Calculated properties

According to AM05, In3GaP2Sb2 (R3m) (+2.4% biaxial strain in the (0001) plane) has a calculated electronic band gap of 0.0 eV.
According to WC, Hf3Nb3Au2 (R32) has a calculated electronic band gap of 0.0 eV.
At the PBEsol level, AgInZrTe3 (P21/m) shows an incompressibility of 33 GPa.
According to PBEsol, ordered GeSe0.25Te0.75 (P4/mmm) has an incompressibility of 57 GPa.
At the HSE06 level, SrCuSeF (P4/nmm) (+2% uniaxial strain along [110], other dimensions held) shows a calculated electronic band gap of 2.3 eV. Experimentally, SrCuSeF (P4/nmm) has an optical gap of 2.8 eV (at an unstated temperature, by optical transmission, on a film).
At the PBEsol level, ordered Ba0.25Sr0.75Cl2 (Pm-3m) shows a low-frequency dielectric constant of 8.
At the PBEsol+DMFT level, Tl2PdCl3Br (Amm2) shows a long-time d-shell moment in the paramagnet (maximum over sites) of 0.000 Bohr magnetons and a largest instantaneous d-electron local moment of 0.807 Bohr magnetons.
According to HSE06, KInRuH6 (P312) has an electron band mass of 0.79 m0.
According to SCAN, CaSrSeTe (R3m) has a mean atomic volume of 32 Å3/atom.
According to HSE06, Ti2WPt (Fm-3m) has a lowest zone-center optical phonon frequency (negative if imaginary) of 170.0 1/cm.
According to r2SCAN, RbLaSnBr6 (P312) (+1% biaxial strain in the (11-20) plane) has a lowest zone-center optical phonon frequency (negative if imaginary) of 12.82 1/cm, an average high-frequency dielectric constant of 3.163 and a polarization-averaged long-wavelength refractive index of 1.778.
According to PET-OMat-S (machine-learned potential), molybdenum dinitride (P63/mmc) (at 10 GPa) has a mean atomic volume of 9 Å3/atom.
According to PBEsol, Li2ClBr (P-4m2) has a mean atomic volume of 22 Å3/atom.
At the PET-MAD-S 1.6 (machine-learned potential) level, RuCu2Al3 (P-3m1) shows a polycrystalline shear modulus in the Voigt-Reuss-Hill approximation of 69.94 GPa, a Young's modulus (Voigt–Reuss–Hill average) of 180.5 GPa, an elastic tensor component C11 of 272.6 GPa, an elastic tensor component C12 of 97.31 GPa, an elastic tensor component C13 of 65.65 GPa and an elastic tensor component C33 of 289.9 GPa.
At the DD-RSH-CAM+SOC level, zircon-type LuVO4 (I41/amd) (-1% uniaxial strain along [110]) shows a calculated electronic band gap of 6.1 eV. In the lab, unstrained LuVO4 (I41/amd) shows a band gap of 3.79 eV (normal-incidence reflectance maximum).
At the r2SCAN level, Ir5Cd (P4/mmm) (on the lattice of Pt5Cd) shows a lowest zone-center optical phonon frequency (negative if imaginary) of 57.50 1/cm.